Computed values

compound	space group	case	method	result	observed
delafossite AgAlO2	R-3m, #166	-2.4% [0001] uniaxial strain	PET-OMat-S (machine-learned potential)	volume 11 Å³/atom	unstrained AgAlO2 (P63/mmc): volume 11.09 Å³/atom (diffraction)
CsKH4SO5	Cm	-	DFT-PBE	formation energy -1.4 eV/atom	-
MgSnH3	Cmcm, #63	at 2 GPa	DFT-PBEsol	density of states within about 0.2 eV of the Fermi level 0.169 states/eV per atom	-
Sr2TiSnO6	Fm-3m, #225	-	DFT-PBEsol	volume 13 Å³/atom	-